First-principles data

formula & space group & system & functional & remark & result & observed \\
\hline
WNiSi & Amm2 & - & DFT (PBE) & - & volume 12.5 Å³/atom & - \\
SnZrHfS$_6$ & P3m1 & at 4 GPa & r2SCAN meta-GGA & - & density of states within about 0.2 eV of the Fermi level 0.389 states/eV per atom & - \\
Ta3Ge5 & Pmmm & - & DFT (PBEsol) & - & formation energy -0.02 eV/atom & - \\
Sn$_2$STe & Cm & -3% [100] uniaxial strain & HSE06 hybrid DFT & - & calculated band gap 0.00 eV & - \\
AlInP$_2$ & P3m1 & at the lattice parameters of InAlAs$_2$ & r2SCAN meta-GGA & - & shear modulus (Hill average) 38.80 GPa; Young's modulus (Hill average) 91.55 GPa; elastic constant C11 102.7 GPa; elastic constant C12 24.62 GPa; elastic constant C13 13.71 GPa & - \\
SnCdS$_2$ & R3m & - & LDA (VWN) & doubtful & electron effective mass 0.76 m_e & - \\
LuLaO$_3$ & P3m1 & -0.75% [11$\bar{2}$0] uniaxial strain & DFT (PBEsol) & - & lowest optical phonon at the zone centre (negative if imaginary) 99.63 cm⁻¹ & - \\
V2NbTa2C5 & Immm & +2.4% uniaxial strain along [010], other dimensions held & DFT (PBE) & - & density of states within about 0.2 eV of the Fermi level 0.476 states/eV per atom; energy relative to the unstrained cell 11.04 meV/atom; uniaxial stress, positive in tension 14.31 GPa & - \\
skutterudite IrSb$_3$ & - & at the lattice parameters of CoSb$_3$ & PET-OMAD-S (machine-learned potential) & - & bulk modulus 163 GPa & IrSb3 (skutterudite, Im-3): bulk modulus 105 GPa (powder, 298 K, Birch fit below 10 GPa, B0' fixed at 6, high-pressure XRD) \\
Fe$_3$InO$_6$ & R3 & (0001)-plane biaxial strain: +1.5% & DFT (PBEsol) & - & strain normal to the (0001) plane -1.515 % & - \\
ReSeTe & - & two-dimensional structure & DFT-LDA & - & density of states within about 0.2 eV of the Fermi level 0.806 states/eV per atom & - \\
CrKNa$_2$F$_6$ & Fm$\bar{3}$m & - & DFT (PBEsol) & - & magnetic moment 0.30 μB/atom & - \\
In$_2$ScYN$_4$ & Pm & - & PET-OMAD-S (machine-learned potential) & - & bulk modulus 174 GPa & - \\
Hf3SnO8 & P-43m & - & r2SCAN meta-GGA & - & density 9.794 g/cm³; mean distance to the nearest neighbour 2.058 Å; lattice constant a 5.099 Å; mean distance from the Sn site to its 4 nearest neighbours 1.971 Å & - \\
Al$_4$Te$_2$SeS & P3m1 & (0001)-plane biaxial strain: +1.5% & PBE+D3(BJ) & - & calculated band gap 0.82 eV & - \\
FeSi-type RuSi & P213 & +1.5% biaxial strain in the (001) plane, other dimensions held & DFT (PBEsol) & - & calculated band gap 0.17 eV & unstrained RuSi (P213): band gap 0.26 eV (electrical transport) \\
BiNaS$_2$ & R$\bar{3}$m & - & HSEsol & - & calculated smallest direct gap 2.197 eV & BiNaS2 (alloy, Fm-3m): band gap 1.4 eV (nanostructure, optical absorption) \\
Sb$_2$Te$_3$ & R$\bar{3}$m & (0001)-plane biaxial strain: -1% & PBE+D3(BJ) & without LO-TO splitting & highest zone-center phonon 171 cm-1 & unstrained Sb2Te3 (R-3m): highest zone-centre phonon 166.4 cm⁻¹ (Raman) \\
AlInO$_3$ & C2/m & - & MACE-MPA-0 (machine-learned potential) & - & volume 12.2 Å³/atom & - \\
W$_3$Ta & Pm$\bar{3}$n & (110)-plane biaxial strain: +1% & EAM (force field) & - & volume 16.9 Å³/atom & - \\
cubic ScB$_{12}$ & - & (110) biaxial strain, ε$_∥$ = -2.25%, ε$_⊥$ = 0 & DFT (PBEsol) & - & density of states within about 0.4 eV of the Fermi level 0.077 states/eV per atom; energy relative to the unstrained cell 16.58 meV/atom; mean in-plane stress, positive in tension -14.55 GPa & - \\
Nb$_2$VCN$_2$ & C2/m & at 8 GPa & SevenNet-l3i5 (machine-learned potential) & - & volume 10.1 Å³/atom & - \\
wurtzite AlN & - & +1% [0001] uniaxial strain, lateral dimensions fixed & r2SCAN meta-GGA & - & electron effective mass 0.31 m_e & - \\
PbTl$_2$Se$_3$ & C2/m & - & PET-OMAD-S (machine-learned potential) & - & bulk modulus 46 GPa & - \\